{"compound": "Hg3Be5S5Se3", "space_group": "P3m1", "method": "r2SCAN meta-GGA", "cell volume per atom [Å^3/atom]": 19.3}
{"compound": "Cd3Zn2S5", "space_group": "R3m", "method": "PET-MAD-S 1.6 (machine-learned potential)", "cell volume per atom [Å^3/atom]": 23.0}
{"compound": "WTaGeSi3", "space_group": "Amm2", "method": "HSEsol", "cell volume per atom [Å^3/atom]": 14.0}
{"compound": "Li2KInCl6", "space_group": "R-3", "method": "DFT (PBEsol)", "cell volume per atom [Å^3/atom]": 26.0}
{"compound": "LaTa2Ir2", "space_group": "Fmmm", "method": "HISS", "cell volume per atom [Å^3/atom]": 21.0}
{"compound": "TiSe", "space_group": "Pnma", "method": "r2SCAN meta-GGA", "cell volume per atom [Å^3/atom]": 17.5, "observed": "volume 17.56 Å³/atom (diffraction)"}
{"compound": "V4CuGa", "space_group": "Cmmm", "method": "DFT (PBEsol)", "cell volume per atom [Å^3/atom]": 13.1}
{"compound": "shandite-type Rh3In2S2", "method": "DFT (PBEsol)", "cell volume per atom [Å^3/atom]": 17.4}
{"compound": "Hg4SSe3", "space_group": "P-43m", "method": "DFT (PBEsol)", "cell volume per atom [Å^3/atom]": 28.1}
{"compound": "SiSe2", "space_group": "P4_12_12", "method": "OFR2", "cell volume per atom [Å^3/atom]": 21.0, "observed": "SiSe2 (Ibam): volume 28.25 Å³/atom (diffraction)"}
{"compound": "InAlGa2Sb4", "space_group": "I-4", "method": "r2SCAN meta-GGA", "cell volume per atom [Å^3/atom]": 30.5}
{"compound": "V3W", "space_group": "Fm-3m", "method": "DFT-LDA", "cell volume per atom [Å^3/atom]": 13.3}
{"compound": "CdMgS2", "space_group": "Pmn21", "system": "+2.4% uniaxial strain along [001]", "method": "CHGNet 0.3.0+D3(BJ) (machine-learned potential)", "cell volume per atom [Å^3/atom]": 23.7}
{"compound": "Ag2SnPbBr6", "space_group": "Cm", "system": "+1% biaxial strain in the (001) plane", "method": "SevenNet-0 (machine-learned potential)", "cell volume per atom [Å^3/atom]": 38.8}
{"compound": "In3Al2Sb2As3", "space_group": "R3m", "system": "ε_[1-100] = -2%, uniaxial", "method": "HSE06 hybrid DFT", "cell volume per atom [Å^3/atom]": 28.4}
{"compound": "Y2Co2SiGe", "space_group": "Imma", "method": "r2SCAN meta-GGA", "cell volume per atom [Å^3/atom]": 17.8}
{"compound": "In5P2Sb3", "space_group": "I-4m2", "method": "PET-OMat-S+D3(BJ) (machine-learned potential)", "cell volume per atom [Å^3/atom]": 31.1}
{"compound": "BeZn2", "space_group": "I4/mmm", "method": "r2SCAN meta-GGA", "cell volume per atom [Å^3/atom]": 12.2}
{"compound": "NiIn", "space_group": "P63/mmc", "method": "SevenNet-l3i5 (machine-learned potential)", "cell volume per atom [Å^3/atom]": 17.8}
{"compound": "Ta2Pb", "space_group": "Cmcm", "method": "r2SCAN meta-GGA", "cell volume per atom [Å^3/atom]": 19.6}
{"compound": "WPt4", "space_group": "I4/m", "method": "DFT (PBEsol)", "cell volume per atom [Å^3/atom]": 15.0}
{"compound": "C5N4", "space_group": "R3c", "system": "under 2 GPa pressure", "method": "r2SCAN+D3(BJ)", "cell volume per atom [Å^3/atom]": 12.4}
{"compound": "AlBAs2", "space_group": "R3m", "system": "under 5 GPa pressure", "method": "DFT-LDA", "cell volume per atom [Å^3/atom]": 16.8}
{"compound": "Al4NAs2P", "space_group": "P3m1", "method": "DFT (PBEsol)", "cell volume per atom [Å^3/atom]": 18.8}
{"compound": "Al4Te3SeAt4", "space_group": "P1", "method": "r2SCAN+D3(BJ)", "cell volume per atom [Å^3/atom]": 37.0}
{"compound": "CdTiRuIr", "space_group": "Imm2", "method": "HSE06 hybrid DFT", "cell volume per atom [Å^3/atom]": 15.3}
{"compound": "NaLiSeO4", "space_group": "I-4", "method": "SevenNet-l3i5 (machine-learned potential)", "cell volume per atom [Å^3/atom]": 15.7}
{"compound": "ScCuMnGe2", "space_group": "I-4m2", "method": "r2SCAN meta-GGA", "cell volume per atom [Å^3/atom]": 16.3}
{"compound": "TlGeP", "space_group": "P3m1", "method": "r2SCAN+SOC", "cell volume per atom [Å^3/atom]": 25.8}
{"compound": "zinc-blende SnGe", "system": "-1.5% equibiaxial strain in (110)", "method": "GFN1-xTB (tight binding)", "cell volume per atom [Å^3/atom]": 27.9}
{"compound": "Ca4Nb2O9", "space_group": "P63/m", "method": "DFT (PBEsol)", "cell volume per atom [Å^3/atom]": 13.7}
{"compound": "Pb2SiS4", "space_group": "P2_1/m", "method": "DFT (PBEsol)", "cell volume per atom [Å^3/atom]": 23.6, "observed": "Pb2SiS4 (P21/c): volume 24.43 Å³/atom (diffraction)"}